## Be3Al [P-6m2]
DFT-PBE results
density of states within about 0.2 eV of the Fermi energy: 0.318 states/eV per atom
average Fermi velocity: 8.222 10⁵ m/s

## tetragonal La2MnCoPb2 [P-4m2]
DFT-PBEsol results
formation enthalpy: -0.17 eV per atom

## monoclinic Sc3InGa2N6 [Cm]
MACE-MPA-0 (machine-learned potential) results
remark: without LO-TO splitting
highest optical phonon frequency at Γ: 589 cm⁻¹

## trigonal Pb2SSe [P3m1]
PBEsol0 results
calculated E_gap: 2.22 eV
measured: PbS0.5Se0.5 (alloy, Fm-3m): band gap 0.33 eV (300 K)